Simulation summary

1. La4Ba3O9 (space group R32, no. 155): r2SCAN lattice parameter along the a axis 6.371 Å, length of lattice vector c 27.01 Å, crystal density 5.834 g cm⁻³, mean distance to the closest neighbouring atom 2.406 Å
2. SnIn2MgAs4 (space group I-42m, no. 121), (001) plane strained biaxially by +1.5%: HSE06 lattice parameter along the a axis 6.192 Å, length of lattice vector c 11.86 Å, crystal density 4.908 g cm⁻³, mean distance to the closest neighbouring atom 2.634 Å, smallest first-neighbour distance of magnesium 2.638 Å, first-shell Mg bond distance (max.) 2.638 Å
3. η-Mn3N2 (space group I4/mmm), -2.4% uniaxial strain along [001]: r2SCAN lattice parameter along the a axis 2.973 Å, length of lattice vector c 11.77 Å, crystal density 6.154 g cm⁻³, mean distance to the closest neighbouring atom 1.958 Å, smallest first-neighbour distance of nitrogen 1.899 Å, first-shell N bond distance (max.) 2.103 Å; vs measured: unstrained Mn3N2 (tetragonal, I4/mmm): a = 2.974, c = 12.126 Å
4. Hg5Se2Te3 (space group R3m), +1.5% uniaxial strain along [1-100]: r2SCAN lattice parameter along the a axis 4.585 Å, length of lattice vector c 55.36 Å, crystal density 7.719 g cm⁻³, mean distance to the closest neighbouring atom 2.758 Å, smallest first-neighbour distance of selenium 2.673 Å, first-shell Se bond distance (max.) 2.752 Å
5. CoPd3 (space group P4/mmm), -2% biaxial strain in the (001) plane: PBEsol lattice parameter along the a axis 2.643 Å, length of lattice vector c 7.704 Å, crystal density 11.67 g cm⁻³, mean distance to the closest neighbouring atom 2.598 Å, smallest first-neighbour distance of cobalt 2.584 Å, first-shell Co bond distance (max.) 2.643 Å
6. Ni2SiO4 (space group Fd-3m), +3% biaxial strain in the (111) plane: HSE06 lattice parameter along the a axis 8.147 Å, crystal density 5.155 g cm⁻³, mean distance to the closest neighbouring atom 1.783 Å, smallest first-neighbour distance of silicon 1.663 Å, first-shell Si bond distance (max.) 1.670 Å, out-of-plane strain normal to (111) -2.354 %; vs measured: unstrained Ni2SiO4 (spinel, Fd-3m): density 5.351 g/cm³ (single crystal, 298 K); unstrained Ni2SiO4 (γ (spinel), Fd-3m): a = 8.043 Å (296 K, X-ray diffraction)
7. In4GaPAs4 (space group Imm2): r2SCAN lattice parameter along the a axis 4.218 Å, unit cell dimension b 4.228 Å, length of lattice vector c 29.97 Å, crystal density 5.342 g cm⁻³, mean distance to the closest neighbouring atom 2.573 Å, smallest first-neighbour distance of indium 2.574 Å
8. Sr2Li2CoO2S2 (space group I4/mmm), -0.75% uniaxial strain along [001]: PBEsol lattice parameter along the a axis 3.819 Å, length of lattice vector c 18.92 Å, crystal density 4.141 g cm⁻³, mean distance to the closest neighbouring atom 2.276 Å, smallest first-neighbour distance of oxygen 1.910 Å, first-shell O bond distance (max.) 1.910 Å
9. Sn4SiGe3 (space group Pmm2, no. 25): r2SCAN lattice parameter along the a axis 4.291 Å, unit cell dimension b 4.300 Å, length of lattice vector c 12.28 Å, crystal density 5.284 g cm⁻³, mean distance to the closest neighbouring atom 2.608 Å, smallest first-neighbour distance of tin 2.645 Å
10. cadmium gallium oxide (space group P-42m, no. 111): HSE06 lattice parameter along the a axis 4.353 Å, length of lattice vector c 5.230 Å, crystal density 5.292 g cm⁻³, mean distance to the closest neighbouring atom 1.903 Å; vs measured: CdGa2O4 (spinel, Fd-3m): density 6.62 g/cm³ (X-ray density)
11. BeRbK3As2 (space group R3m, no. 160): r2SCAN lattice parameter along the a axis 5.768 Å, length of lattice vector c 25.79 Å, crystal density 2.424 g cm⁻³, mean distance to the closest neighbouring atom 2.819 Å
12. A15 PdTi3: r2SCAN lattice parameter along the a axis 5.046 Å, crystal density 6.461 g cm⁻³, mean distance to the closest neighbouring atom 2.598 Å; vs measured: a = 5.055 Å (A15)
13. Cd2Hg2STe3 (space group R3m): PBEsol lattice parameter along the a axis 4.496 Å, length of lattice vector c 43.94 Å, crystal density 6.743 g cm⁻³, mean distance to the closest neighbouring atom 2.707 Å
14. β-zirconium(IV) molybdate, -1.6% axial strain in the [010] direction: r2SCAN lattice parameter along the a axis 11.57 Å, unit cell dimension b 7.793 Å, length of lattice vector c 7.483 Å, crystal density 4.785 g cm⁻³, mean distance to the closest neighbouring atom 1.827 Å, smallest first-neighbour distance of molybdenum 1.683 Å; vs measured: ZrMo2O8 (C2/c): a = 11.424, b = 7.93, c = 7.461 Å (single crystal, 293 K, single-crystal X-ray diffraction, on the paper's own axes); unstrained ZrMo2O8 (monoclinic, C2/c): density 4.771 g/cm³ (powder, X-ray density, X-ray diffraction)
15. Au2Mg2Ba (space group I4/mmm, no. 139): r2SCAN lattice parameter along the a axis 4.463 Å, length of lattice vector c 12.67 Å, crystal density 7.630 g cm⁻³, mean distance to the closest neighbouring atom 2.920 Å
16. C40 chromium disilicide (space group P6222, no. 180), (0001) plane strained biaxially by -0.5%: r2SCAN lattice parameter along the a axis 4.343 Å, length of lattice vector c 6.330 Å, crystal density 5.211 g cm⁻³, mean distance to the closest neighbouring atom 2.453 Å, smallest first-neighbour distance of chromium 2.455 Å, first-shell Cr bond distance (max.) 2.512 Å; vs measured: unstrained CrSi2 (C40 type, P6222): a = 4.431 Å (298 K); unstrained CrSi2 (hexagonal, P6222): density 5 g/cm³ (theoretical density)
17. ZnHgMg2Te4 (space group Pmm2, no. 25), (100) plane strained biaxially by +1.6%: r2SCAN lattice parameter along the a axis 4.469 Å, unit cell dimension b 9.216 Å, length of lattice vector c 6.497 Å, crystal density 5.119 g cm⁻³, mean distance to the closest neighbouring atom 2.752 Å, smallest first-neighbour distance of magnesium 2.802 Å
18. InSbF6 (space group C2/m, no. 12): PBEsol lattice parameter along the a axis 10.15 Å, unit cell dimension b 6.033 Å, length of lattice vector c 5.865 Å, crystal density 3.967 g cm⁻³, mean distance to the closest neighbouring atom 2.100 Å, conventional-cell β 125.2 degrees
19. hexagonal vanadium diboride, +3% axial strain in the [0001] direction: r2SCAN lattice parameter along the a axis 2.973 Å, length of lattice vector c 3.105 Å, crystal density 5.071 g cm⁻³, mean distance to the closest neighbouring atom 1.916 Å, smallest first-neighbour distance of boron 1.716 Å, first-shell B bond distance (max.) 1.716 Å; vs measured: unstrained VB2 (AlB2 type, P6/mmm): density 5.1 g/cm³ (X-ray density); unstrained VB2 (P6/mmm): a = 3.006, c = 3.056 Å
20. InScN2 (space group R3m, no. 160), +0.75% axial strain in the [0001] direction: r2SCAN lattice parameter along the a axis 3.500 Å, length of lattice vector c 17.11 Å, crystal density 5.154 g cm⁻³, mean distance to the closest neighbouring atom 2.121 Å, smallest first-neighbour distance of scandium 2.100 Å, first-shell Sc bond distance (max.) 2.120 Å
21. CoPtCu10 (space group C2/m), at 6 GPa: r2SCAN lattice parameter along the a axis 7.250 Å, unit cell dimension b 7.167 Å, length of lattice vector c 5.605 Å, crystal density 10.71 g cm⁻³, mean distance to the closest neighbouring atom 2.494 Å, smallest first-neighbour distance of platinum 2.549 Å
22. rock-salt SrO (space group Fm-3m): PBEsol lattice parameter along the a axis 5.122 Å, crystal density 5.121 g cm⁻³, mean distance to the closest neighbouring atom 2.561 Å; vs measured: a = 5.16 Å (rocksalt, 298 K), density 5.1 g/cm³ (rock-salt)
23. magnesium telluride (space group R3m, no. 160), external pressure of 1 GPa: r2SCAN lattice parameter along the a axis 4.534 Å, length of lattice vector c 33.26 Å, crystal density 3.835 g cm⁻³, mean distance to the closest neighbouring atom 2.774 Å, smallest first-neighbour distance of tellurium 2.772 Å, first-shell Te bond distance (max.) 2.777 Å; vs measured: MgTe (wurtzite, P63mc) at ambient pressure: density 3.85 g/cm³
24. AuSr2Sb (space group Fm-3m, no. 225): r2SCAN lattice parameter along the a axis 7.889 Å, crystal density 6.682 g cm⁻³, mean distance to the closest neighbouring atom 3.416 Å, minimum Au–neighbor distance d_min 3.416 Å
25. Sn3SeTe2 (space group C2/m, no. 12): r2SCAN lattice parameter along the a axis 7.667 Å, unit cell dimension b 13.24 Å, length of lattice vector c 4.418 Å, crystal density 6.254 g cm⁻³, mean distance to the closest neighbouring atom 3.081 Å, mean bond length at the Te site for 6-fold coordination 3.161 Å
26. InAl3N3As (space group Pm): r2SCAN lattice parameter along the a axis 5.395 Å, unit cell dimension b 3.391 Å, length of lattice vector c 6.149 Å, crystal density 4.615 g cm⁻³, mean distance to the closest neighbouring atom 1.982 Å, conventional-cell β 90.61 degrees
27. InAgMgSe3 (space group Cm, no. 8): HSE06 lattice parameter along the a axis 14.16 Å, unit cell dimension b 4.256 Å, length of lattice vector c 6.094 Å, crystal density 4.840 g cm⁻³, mean distance to the closest neighbouring atom 2.580 Å, conventional-cell β 115.3 degrees
28. InAuS2 (space group R-3m, no. 166), +2% axial strain in the [0001] direction: r2SCAN lattice parameter along the a axis 3.850 Å, length of lattice vector c 22.34 Å, crystal density 6.529 g cm⁻³, mean distance to the closest neighbouring atom 2.390 Å, smallest first-neighbour distance of indium 2.636 Å, first-shell In bond distance (max.) 2.636 Å
29. ZrSc3 (space group P-6m2, no. 187): PBEsol lattice parameter along the a axis 3.252 Å, length of lattice vector c 10.15 Å, crystal density 4.037 g cm⁻³, mean distance to the closest neighbouring atom 3.140 Å
30. BiSn2SbTe5 (space group R3m, no. 160): r²SCAN+rVV10 lattice parameter along the a axis 4.363 Å, length of lattice vector c 55.01 Å, crystal density 6.625 g cm⁻³, mean distance to the closest neighbouring atom 3.032 Å
31. HgCd2Mg2Te5 (space group R3m, no. 160): r2SCAN lattice parameter along the a axis 4.620 Å, length of lattice vector c 56.34 Å, crystal density 5.320 g cm⁻³, mean distance to the closest neighbouring atom 2.817 Å
32. manganese aluminum (space group Pm-3m, no. 221), (111) plane strained biaxially by +2%: r2SCAN lattice parameter along the a axis 3.073 Å, crystal density 4.689 g cm⁻³, mean distance to the closest neighbouring atom 2.619 Å, smallest first-neighbour distance of aluminum 2.619 Å, first-shell Al bond distance (max.) 2.675 Å, out-of-plane strain normal to (111) -0.414 %; vs measured: unstrained MnAl (CsCl type, Pm-3m): a = 2.98 Å; unstrained MnAl (τ (L1_0), P4/mmm): density 5.2 g/cm³